DFT results

compound; symmetry; case; method; result; experimental value
Zr3AlN; Cmcm; -; r²SCAN; "density 5.97 g/cm³; energy above competing phases -44 meV/atom; cohesive energy 6.19 eV/atom; states at Fermi level 0.51 per eV per atom"; -
antiperovskite Ni3ZnN; -; -; r²SCAN; "plasma energy in r2SCAN 3.73 eV; resistivity at 300 K of a square wire 8 nm wide in r2SCAN 75.0 μΩ cm; phonon-limited resistivity at 77 K by Ziman's formula in r2SCAN 10.49 μΩ cm; rise of the phonon-limited resistivity with temperature at 300 K in r2SCAN 0.36 % per K; Drude lifetime of the electrons at 300 K 6.0 fs; ratio of the highest to the lowest resistivity by direction in r2SCAN 1"; -
BS2; Cm, #8; -; r2SCANh; volume 23 Å³/atom; BS2 (P21/c): volume 21.33 Å³/atom (diffraction)
LaIrAs; I41md; -; r²SCAN; volume 22 Å³/atom; -
MgZr; Pm-3m, #221; -; PET-OMAD, Reuss's bound at 300 K, on a structure that the potential relaxed and DFT didn't; Reuss bulk modulus at 300 K by a learned potential 65.7 GPa; -
LiTlBi2; P4/mmm, #123; -; r2SCAN+rVV10; volume 28 Å³/atom; -
SrOsO3; Pm-3m, #221; -; r2SCAN, from the optical spectrum; plasma energy of the free electrons 3.12 eV; -
Pt4Zn5Ge3; P-42m, #111; -; isotropic Eliashberg theory in r2SCAN; superconducting temperature by isotropic Eliashberg theory in r2SCAN 3.4 K; -
PaWBeB; P212121, #19; -; r2SCAN, from the Fermi surface; mean plasma frequency 2.02 eV; -
CdGaAsS; R3m, #160; -; r²SCAN; computed band gap 1.0 eV; -
B-Ta2O5; C2/c, #15; temperature: 300; Boltzmann equation in r2SCAN; "mean lattice thermal conductivity in r2SCAN at 300 K 9 W/(m K); lattice thermal conductivity in its worst direction at 300 K by the Boltzmann equation in r2SCAN 6.07 W/(m K); ratio of the best direction's lattice thermal conductivity to the worst's at 300 K by the Boltzmann equation in r2SCAN 1.92; mean width of the phonons, as a share of their frequency, at 300 K by the Boltzmann equation in r2SCAN 1.7 %; share of the lattice thermal conductivity that is tunnelling between modes at 300 K by the Boltzmann equation in r2SCAN 5 %"; Ta2O5 (phase not stated): thermal conductivity 0.2 W/(m K) (thin film coating, photothermal displacement)
SrO; P63/mmc; -; optB86b-vdW; energy above competing phases 88 meV/atom; -